DFT results

[DFT-PBEsol] hexagonal Au2 Sc1 (P6/mmm), P = 3 GPa: elastic constant C13 = 78.94 GPa, elastic constant C33 = 142.4 GPa, elastic constant C44 = 21.78 GPa, polycrystalline Poisson's ratio ν (Hill average) = 0.430, aggregate compressional wave velocity VP = 3.456 km s⁻¹, speed of sound (shear waves, polycrystal) = 1.212 km s⁻¹
[PET-OMat-S (machine-learned potential)] orthorhombic Bi6 Cd8 Cs1 Na1 (Pmmm), biaxially strained by -0.75% in the (001) plane: average volume per atom = 33.4 Å³ per atom
[r2SCAN+rVV10] Ge4SSeTe2 (Pm): me* = 0.22 m₀
[PW91] MgTiO3 (I4/mcm): calculated electronic band gap = 2.15 eV; vs expt.: MgTiO3 (R-3): band gap = 3.7 eV (298 K)
[DFT (LDA)] hexagonal ordered Ti0.5Zr0.5Ge (P-6m2): density of states at the Fermi level = 0.918 states/eV per atom, ⟨vF⟩ = 3.491 10⁵ m/s
[DFT-PBEsol] SnTiN2 (R-3m), at 15 GPa: average volume per atom = 11.1 Å³ per atom
[rVV10] trigonal Al2 La1 Lu1 O6 (P-3m1): calculated lowest direct band-gap energy E_dir = 3.619 eV
[DFT-PBE] rhombohedral Co1 Fe2 Pt1 (R3m): near-Fermi-level density of states (DOS, window half-width ≈ 0.2 eV) = 0.901 states/eV per atom, ⟨vF⟩ = 3.029 10⁵ m/s, spin polarization near the Fermi level = -60.60 %, largest single-site spin moment (m_max) = 2.814 μ_B
[MACE-MPA-0 (machine-learned potential)] trigonal B1 In1 N1 Sb1 (P3m1): average volume per atom = 18.5 Å³ per atom
[DFT-PBEsol] Ga3 S1 Se2, freestanding sheet: me* = 0.18 m₀
[DFT-PBE] monoclinic ordered Ge0.5Si2.5N4 (Pm), -1.5% [010] uniaxial strain: calculated lowest direct band-gap energy E_dir = 4.077 eV
[DFT-PBE] PdTe2 (P-3m1), at 1.5 GPa: near-Fermi-level density of states (DOS, window half-width ≈ 0.2 eV) = 0.487 states/eV per atom, ⟨vF⟩ = 6.609 10⁵ m/s
[DFT (r2SCAN)] tetragonal C1 Ge2 Mn2 Y1 (P4/mmm), magnetic moments reversed on every other (001) plane (remark: doubtful: it includes the strain energy of another functional's geometry): E − EFM (FM-initialized reference) = -2.67 meV per Mn atom
[HSE06@PBE] rhombohedral ordered K0.5Na0.5Cl (R-3m): calculated lowest direct band-gap energy E_dir = 6.238 eV
[DFT-PBE] α-NaS (P-62m): average volume per atom = 22.9 Å³ per atom; vs expt.: NaS (R-3m): volume = 26.23 Å³/atom (diffraction)
[PET-MAD-S 1.6+D3(BJ) (machine-learned potential)] triclinic Cd1 O6 Ta1 V1 (P-1), 33% unlike-species pairs, P-1 ordering: average volume per atom = 12.5 Å³ per atom
[DFT (r2SCAN)] MnZn3 (Pm-3m) (remark: not the ground state): net magnetic moment μ = 0.80 Bohr magnetons per atom
[DFT (r2SCAN)] monoclinic Ag2 Cu3 Pd1 Sn2 (Pm): near-Fermi-level density of states (DOS, window half-width ≈ 0.2 eV) = 0.272 states/eV per atom
[DFT-PBE] trigonal Cd3 Se1 Te2 (P-3m1), P = 1 GPa: lattice parameter along the a axis = 4.182 Å, lattice parameter c = 10.41 Å, ρ = 7.070 g/cm3, mean nearest-neighbour (NN) spacing = 2.949 Å, mean bond length between the Cd site and its 6 nearest neighbours = 2.975 Å
[B3LYP] rhombohedral Cd2 Pb2 S5 Sn1 (R3m): calculated lowest direct band-gap energy E_dir = 1.544 eV
[PBE+SOC] tetragonal N2 S1 Se1 Ti1 (I-4m2): near-Fermi-level density of states (DOS, window half-width ≈ 0.2 eV) = 0.611 states/eV per atom
[PET-OMat-S (machine-learned potential)] FePO4 (Cmcm), -2% biaxial strain in the (001) plane: strain energy per atom = 7.504 meV atom⁻¹, ⟨σ∥⟩ (tension positive) = -5.401 GPa
[HSE06@PBE] tetragonal Hf1 La1 Li1 O6 Zr1 (I-4): calculated lowest direct band-gap energy E_dir = 5.772 eV
[DFT-PBE] rhombohedral bismuth ferrite (R3m): E_f = -1.21 eV per atom